Calculated properties

## Hg1 Se2 Zn1 (P3m1)
DFT-PBEsol results
bulk modulus K: 56 GPa

## B4 Sc1 Ta1 (Pmmm)
DFT-PBE results
a-axis lattice constant: 3.100 Å
unit cell dimension b: 3.395 Å
c-axis length: 5.383 Å

## Al4PAs2Sb (Cm), (010) surface, 10.2 Å film
DFT (LDA) results
ionization potential (IP): 5.41 eV

## S4 Sn1 Zr1 (P2/m), ultrathin sheet, 1-layer slab
DFT (LDA) results
ionization potential (IP): 6.68 eV

## Ge1 Si2 Sn1 (Pmm2)
DFT-PBEsol results
a-axis lattice constant: 4.053 Å
unit cell dimension b: 4.079 Å
c-axis length: 5.795 Å
calculated density: 4.291 g/cm^3
average nearest-neighbor distance: 2.450 Å
Si–neighbour distance averaged over the 4 closest atoms: 2.450 Å

## Bi4Se3SI4 (Pm)
DFT (LDA) results
bulk modulus K: 25 GPa

## C4 Nb1 Ta2 Ti1 (Cmmm), Ge incorporated on the C sublattice (next to 1 Nb, 4 Ta and 1 Ti), x_Ge = 12.5%
DFT (LDA) results
a-axis lattice constant: 6.379 Å
unit cell dimension b: 8.936 Å
c-axis length: 3.191 Å
average nearest-neighbor distance at the 6-coordinate dopant site: 2.400 Å
atomic volume change ΔΩ/Ω_0: 7.482 %

## TaSi2 (I4/mmm), (001) surface, 4.1 Å film
BLYP results
N(E_F): 0.726 states/eV per atom

## Al2 As2 Ga1 N1 (Imm2), neutral Ga vacancy, 30-atom supercell
DFT-PBE results
mean outward relaxation of the nearest neighbours around the defect: 0.443 Å
maximum host-atom displacement: 0.950 Å

## beta-Ga2O3 (C2/m), (100) surface, 17.9 Å film
revPBE results
CBM depth below vacuum: 4.53 eV
experiment: electron affinity 4 eV (single crystal, (100) face, photoemission spectroscopy)

## Ge1 Sb2 Se4 (R3m), S incorporated on the Se sublattice (next to 3 Sb), substituted fraction x = 1/16
rev-vdW-DF2 results
energy of substitution: -0.06 eV

## Al1 In1 N4 Sc2 (P2/m), Pb incorporated on the In sublattice, substituted fraction x = 1/4
DFT-PBEsol results
calculated maximum bandgap in the neighbourhood of the Fermi energy: 1.266 eV
calculated occupied-unoccupied gap: 0.000 eV

## (11-20) Ga1 In4 P5 surface (R3m), 4.1-Å-thick slab
DFT-r2SCAN results
average nearest-neighbor distance: 2.428 Å
extent of the slab's atomic coordinates along the surface normal: 2.612 Å
minimum atomic pair distance r_min: 2.282 Å

## Ge3 Si2 Sn1 (Cm), Ga incorporated on the Si sublattice (site 2 of 3), substituted fraction x = 1/12
DFT-PBE results
calculated occupied-unoccupied gap: 0.000 eV

## zinc-blende BP (F-43m)
DFT-PBEsol results
mean atomic volume: 11.6 Å3/atom
experiment: volume 11.77 Å³/atom (diffraction)

## Ge1 Ni1 Pd1 Si1 (P2_1/m)
DFT (LDA) results
remark: doubtful: it includes the strain energy of another functional's geometry
formation energy per atom: -0.52 eV/atom